{"formula": "B5AlP5As", "sg": "P3m1", "case": "+3% uniaxial strain along [11-20], other dimensions held", "xc": "DFT-r2SCAN", "average distance from each atom to its closest neighbor [Å]": 2.018, "d_min(Al–first shell) [Å]": 2.223, "d_max from Al to its first coordination shell [Å]": 2.381}
{"formula": "C10H5ClO3", "sg": "P-1", "xc": "rVV10", "volume [Å³/atom]": 10.7, "experiment": "volume = 10.99 Å³/atom (100 K, diffraction)"}
{"formula": "hexagonal close-packed argon", "xc": "r²SCAN+D3(BJ)", "theoretical energy gap [eV]": 9.58, "experiment": "Ar (Fm-3m): band gap = 14.16 eV (limit of the j=3/2 exciton series)"}
{"formula": "ZrTiO4", "sg": "P21", "case": "+3.38% shear strain between [010] and [001]", "xc": "DFT (LDA)", "theoretical energy gap [eV]": 2.54, "experiment": "unstrained ZrTiO4 (alloy, Pbcn): band gap = 3.65 eV (diffuse reflectance at room temperature)"}
{"formula": "AlYAg2", "sg": "Fm-3m", "xc": "DFT (LDA)", "DOS within ~0.2 eV of E_F [states/eV per atom]": 0.354, "mean magnitude of the group velocity on the Fermi surface [10⁵ m/s]": 6.971, "Hill-averaged shear modulus G_H [GPa]": 23.90, "Young's modulus E in the Hill approximation [GPa]": 66.95, "elastic modulus C11 [GPa]": 135.5, "elastic modulus C12 [GPa]": 100.9}
{"formula": "ScNiC2", "sg": "P4/nmm", "xc": "DFT-PBEsol", "E_form [eV atom⁻¹]": -0.37}
{"formula": "C16H11ClO", "sg": "P1", "case": "+1.5% uniaxial strain along [010]", "xc": "rVV10", "remark": "doubtful", "electron effective mass [m_0]": 6.61}
{"formula": "Ni4AuAl3", "sg": "P4/mmm", "xc": "DFT-r2SCAN", "E_form [eV atom⁻¹]": -0.52}
{"formula": "Sc4Mn4PbSi3", "sg": "I4mm", "case": "spins alternating (110) planes", "xc": "DFT-HSE06", "theoretical energy gap [eV]": 0.00}
{"formula": "MgLi2SiS4", "sg": "Aem2", "xc": "DFT-r2SCAN", "remark": "doubtful: the gap is so narrow that the bands may be inverted", "electron effective mass [m_0]": 0.46}
{"formula": "MnCdGe2As4", "sg": "I-4", "xc": "EV93", "largest on-site spin moment [μ_B]": 4.143}
{"formula": "ThCuPO", "sg": "P4/nmm", "xc": "sX-LDA", "theoretical energy gap [eV]": 0.00}
{"formula": "dolomite CaMgC2O6", "sg": "R-3", "xc": "DFT-r2SCAN", "lattice parameter along the a axis [Å]": 4.810, "c-axis lattice parameter [Å]": 15.94, "ρ [g/cc]": 2.877, "average distance from each atom to its closest neighbor [Å]": 1.474, "d_min(Ca–first shell) [Å]": 2.379, "d_max from Ca to its first coordination shell [Å]": 2.379, "experiment": "a = 4.806, c = 16.006 Å (dolomite), density = 2.87 g/cm³ (dolomite, specific gravity)"}
{"formula": "CuGaSi2O6", "sg": "R3", "case": "-1% biaxial strain in the (0001) plane", "xc": "DFT-r2SCAN", "electron effective mass [m_0]": 0.38}
{"formula": "pyrochlore-type indium disilicate", "xc": "MACE-MPA-0+D3(BJ) (machine-learned potential)", "volume [Å³/atom]": 9.7, "experiment": "In2Si2O7 (C2/m): volume = 11.89 Å³/atom (300 K, diffraction)"}
{"formula": "SrScNi2Ga2", "sg": "P-3m1", "xc": "optB88-vdW", "E_form [eV atom⁻¹]": -0.57}
{"formula": "HfRhIn5", "sg": "P4/mmm", "xc": "DFT-r2SCAN", "elastic modulus C33 [GPa]": 151.9, "elastic modulus C44 [GPa]": 33.90, "Poisson's ratio ν_H in the Hill approximation": 0.328, "longitudinal wave speed c_L in a polycrystal [km s⁻¹]": 3.902, "isotropic aggregate V_S [km s⁻¹]": 1.974, "Debye temperature Θ_D from the average sound velocity [K]": 236.8}
{"formula": "YAl5B2N8", "sg": "P3m1", "xc": "DFT (LDA)", "remark": "doubtful: it includes the strain energy of another functional's geometry", "E_form [eV atom⁻¹]": -1.27}
{"formula": "CdBi2O6", "sg": "C2", "case": "on the lattice of ZnBi2O6", "xc": "DFT-HSE06", "theoretical lowest direct band-gap energy E_dir [eV]": 0.694}
{"formula": "Eu2H3Cl", "sg": "P-3m1", "case": "+2.4% biaxial strain in the (0001) plane, other dimensions held", "xc": "DFT-HSE06", "net spin moment [μB per atom]": 2.33}
{"formula": "In3GaP3Bi", "sg": "Cm", "xc": "DFT-PBEsol", "remark": "without LO-TO splitting", "highest Γ-point phonon frequency [cm^-1]": 333}
{"formula": "PbCd3SeTe3", "sg": "Pmm2", "xc": "DFT-HSE06", "lattice parameter along the a axis [Å]": 4.710, "lattice parameter b [Å]": 9.253, "c-axis lattice parameter [Å]": 6.704, "ρ [g/cc]": 5.718, "average distance from each atom to its closest neighbor [Å]": 2.796}
{"formula": "La3GeS2", "sg": "C2/c", "xc": "DFT-PBEsol", "E_form [eV atom⁻¹]": -1.80}
{"formula": "Co2Al3", "sg": "I4/mmm", "case": "at 4.5 GPa", "xc": "DFT-r2SCAN", "net spin moment [μB per atom]": 0.22}